First-principles data

PET-MAD-S 1.6 (machine-learned potential) gives the CuGa2AsTe2(100) surface [I-4m2] (6.2 Å thick film) an E_surf of 0.54 J m-2. optB88-vdW gives a substitutional Cr impurity at the vanadium site (Cr_V) in Mg2VO4 [Fd-3m] (substitution level 1/4) (remark: doubtful: it includes the strain energy of another functional's geometry) a substitution energy of 1.75 eV. rev-vdW-DF2 gives Mn3FeCo4 [Pmm2] (remark: doubtful) a magnetization M of 0.19 μB/atom. r2SCAN meta-GGA predicts that a substitutional Si impurity at the As site (SiAs) (site 2 of 3) in In5AlN3As3 [Cm] (substitution level 1/9) has a unit cell dimension a of 14.66 Å, a b-axis lattice constant of 3.814 Å, a c-axis lattice parameter of 8.852 Å, an average distance from the dopant site to its 4 nearest neighbors of 2.550 Å and a volume change per atom of -0.272 %. r2SCAN meta-GGA predicts that the (110) surface of AuInSn [F-43m] (9.3 Å film) has a DOS within ~0.2 eV of EF of 0.290 states/eV per atom. DFT (PBEsol) predicts that the PbSn5Se6(010) surface [C2/m] (6.3 Å thick film) has a work function Φ of 4.32 eV. r2SCAN meta-GGA predicts that the Zr6C3O2(110) surface [C2/m] (14.1 Å thick film) has an E_surf of 2.57 J m-2. PET-OMAD-S (machine-learned potential) gives the Ag2Se(100) surface [Pnma] (10.5 Å thick film) (remark: doubtful: the cells may differ in a second way, such as a distortion that only some of them made, so their differences needn't come from the stated change) an E_surf of 0.18 J m-2. DFT (PBEsol) predicts that Mg3CdZnS3Se2 [Cm] has a volume of 23.6 Å³ per atom. mBEEF gives the (100) surface of CaNi2Ga2 [P4/nmm] (6.2 Å film) (remark: doubtful: it includes the strain energy of another functional's geometry) an E_surf of 1.19 J m-2. DFT-LDA gives Al2PAs [P4/mmm] a DOS within ~0.4 eV of EF of 0.331 states/eV per atom. r2SCAN meta-GGA predicts that a neutral Co monovacancy (VCo) in Cr2Co [I4/mmm] (27-site supercell) has an avg. 1NN radial relaxation around the defect (+ outward, − inward) of -0.027 Å and a maximum host-atom displacement of 0.042 Å. HISS predicts that the Sc5Co4Cu(110) surface [P4/mmm] (4.3 Å thick film) (remark: doubtful: it includes the strain energy of another functional's geometry) has an E_surf of 1.90 J m-2. SevenNet-0 (machine-learned potential) predicts that WCo [P63/mmc] has an enthalpy of formation of -0.07 eV per atom. r²SCAN+rVV10 gives Ru3CuNiAl5 [Pm] a DOS within ~0.4 eV of EF of 0.262 states/eV per atom. r²SCAN+D3(BJ)-ATM gives the neutral O interstitial (O_i) in ScInGaN3 [C2] (relative to the pure elements, supercell of 36 atoms) an E_f of 0.14 eV. As measured, ScN (Fm-3m) has a = 4.498 Å (powder X-ray diffraction) and a density of 4.2 g/cm³. r2SCAN meta-GGA gives rock-salt ScN a unit cell dimension a of 4.510 Å, a crystal density of 4.270 g/cm^3, an avg. NN distance rNN of 2.255 Å and an average distance from N to its 6 nearest neighbors of 2.255 Å. HSEsol predicts that the ScZrCoSi2(010) surface [C2/m] (7.7 Å thick film) (remark: doubtful: it includes the strain energy of another functional's geometry) has an E_surf of 2.63 J m-2. EAM (force field) predicts that TiTaW4 [Cmmm] has a volume of 16.4 Å³ per atom. In the lab, PbVO3Cl (Pnma) shows a band gap of 2.25 eV (powder, diffuse reflectance). TM gives PbVO3Cl [Pnma] a calculated widest band gap in the vicinity of the Fermi level of 2.232 eV and a calculated ε(lowest unoccupied) − ε(highest occupied) of 2.232 eV. r2SCAN meta-GGA gives a substitutional Ir impurity at the Ga site (IrGa) in InGaO3 II (substitution level 1/6) a unit cell dimension a of 3.324 Å, a c-axis lattice parameter of 12.05 Å, an average distance from the dopant site to its 5 nearest neighbors of 2.045 Å and a volume change per atom of 1.496 %. DFT (PBEsol) gives CuO [P42/mmc] (biaxially strained by +1.5% in the (001) plane) a unit cell dimension a of 2.942 Å and a c-axis lattice parameter of 5.043 Å. DD-r²SCANH predicts that InGa3TeSe3 [P1] has a calculated widest band gap in the vicinity of the Fermi level of 1.609 eV and a calculated ε(lowest unoccupied) − ε(highest occupied) of 1.609 eV. HSE06 hybrid DFT gives a substitutional Au impurity at the Pd site (AuPd) (next to 7 Al, 1 Hf and 6 Pd) in HfPd3Al2 [P-3m1] (substitution level 1/18) a DOS within ~0.4 eV of EF of 0.357 states/eV per atom. r²SCAN+rVV10 gives Cl substituting for O (4-fold site) in RbFeS2O8 [P-3] (1 in 24) (remark: not the ground state) a calculated widest band gap in the vicinity of the Fermi level of 1.946 eV and a calculated ε(lowest unoccupied) − ε(highest occupied) of 0.000 eV. HSEsol+SOC predicts that a (11-20) surface slab of MgLa2HfO6 (around 11 angstroms thick, outermost oxygen swapped out for selenium) has a calculated lowest direct band-gap energy E_dir of 3.638 eV. HSE06 hybrid DFT predicts that a neutral F monovacancy (VF) (6-fold site) in Cs2KZrOF5 [I4mm] (30-site supercell) (remark: doubtful) has a total spin magnetic moment of the cell of 0.500 μB and a largest on-site spin moment of 0.030 μB. DFT (PBEsol) predicts that a substitutional S impurity at the O site (SO) (site 5 of 8) in MgCdZn6O8 [Pm] (substitution level 1/16) has a substitution energy of 1.79 eV. r2SCAN meta-GGA predicts that NbPt2Pd6 [C2/m] has a DOS within ~0.2 eV of EF of 0.790 states/eV per atom. HSE06 hybrid DFT predicts that a substitutional Au impurity at the Hg site (AuHg) (site 1 of 2) in CdHg3Te4 [Amm2] (substitution level 1/12) (remark: doubtful: it includes the strain energy of another functional's geometry) has a substitution energy of 1.02 eV. r2SCAN meta-GGA predicts that VZn7 [Fm-3m] has a unit cell dimension a of 7.640 Å. DFT-LDA predicts that a substitutional Pb impurity at the In site (PbIn) (next to 4 N) in In3AlN3P [P3m1] (substitution level 1/12) has a DOS within ~0.4 eV of EF of 0.146 states/eV per atom.